DFT results

Crystal	Symmetry	expt.	Functional	Incompressibility [GPa]
Cs4LiFeBr8	P4/mmm	-	PET-OMat-S (machine-learned potential)	7
TiMoN2	#187	-	PET-OMat-S (machine-learned potential)	293
Ru2CoNi	#10	-	SevenNet-l3i5 (machine-learned potential)	228
Cd4Hg2SSe5	P3m1	-	Stillinger-Weber (force field)	54
Co3Pt3Cu2	#160	-	MACE-MPA-0 (machine-learned potential)	200
GeO2	Pa-3	GeO2 (tetragonal, P42/mnm): bulk modulus = 259 GPa	DFT (LDA)	266
δ-niobium(III) nitride	-	bulk modulus = 319 GPa (on a polycrystal)	vdW-DF-cx	331
In2GaSb2As	#156	-	SevenNet-0 (machine-learned potential)	39